How well do first-principles methods describe AgGa(IO3)4 (P-1)?

Volume: calculated: r²SCAN+rVV10 14.12 Å³/atom | measured: 14.57 Å³/atom (298 K, diffraction)